| compound | symmetry | case | experimental value | functional | result |
|---|---|---|---|---|---|
| Mo3IrO8 | R-3 | (0001) plane strained biaxially by -1.6% | - | GGA-PBE | magnetization M 0.37 μB per atom |
| AuCuSnBi | P3m1 | - | - | MACE-MPA-0 (machine-learned potential) | ΔE_f -0.05 eV per atom |
| MgO | - | ε_[110] = -0.75%, uniaxial | unstrained MgO (rock salt, Fm-3m): band gap = 7.7 eV | GLLB-SC | calculated band gap E_g 8.00 eV |
| ScHf3Al12 | P4mm | - | - | r²SCAN | ΔE_f -0.45 eV per atom |
| 6H-SiC | - | (0001) plane strained biaxially by -0.8% | unstrained SiC (6H, P63mc): electron mass = 0.61 m_e | GFN1-xTB (tight binding) | m_e* 0.61 m_0 |
| C15 HfZn2 | Fd-3m | - | - | WC | DOS within ~0.2 eV of E_F 1.164 states/eV per atom |
| CeIr5 | P6/mmm | P = 15 GPa | CeIr5 (P6/mmm) at ambient pressure: a = 5.282, c = 4.328 Å (diffraction) | r²SCAN | a-axis length 5.160 Å; c-axis length 4.281 Å; mass density 18.53 g/cc; average nearest-neighbor distance ⟨d_NN⟩ 2.656 Å; shortest Ir nearest-neighbour distance 2.580 Å; first-shell Ir bond distance (max.) 2.608 Å |
| MnNi3 | Pm-3m | on the lattice of MnPt3 | unstrained MnNi3 (Cu3Au type, ordered, Pm-3m): ordered moment = 3.18 μB (for Mn, 298 K, neutron diffraction) | optB88-vdW | DOS within ~0.2 eV of E_F 1.144 states/eV per atom; Fermi velocity averaged over the Fermi surface 2.652 10⁵ m/s; spin polarisation near the Fermi level -62.77 %; largest local spin magnetic moment μ_spin 3.888 Bohr magnetons |
| PtCu5 | Cmmm | ε_[001] = -2%, uniaxial | - | r²SCAN | DOS within ~0.2 eV of E_F 0.289 states/eV per atom; strain energy per atom 1.627 meV per atom; σ_uniaxial (tensile > 0) -1.656 GPa |
| AlIn3P4 | P-43m | - | - | GGA-PBEsol | average volume per atom 24.4 Å3/atom |
| HfZrCl8 | P2 | ε_biax = +3% in the (001) plane, all other strains zero | - | PET-OMAD-S+D3(BJ) (machine-learned potential) | strain energy per atom 4.991 meV per atom; mean in-plane stress σ_∥ (positive = tensile) 0.921 GPa |
| InGaAsSb | R3m | P = 6 GPa | - | PET-OMat-S (machine-learned potential) | average volume per atom 26.9 Å3/atom |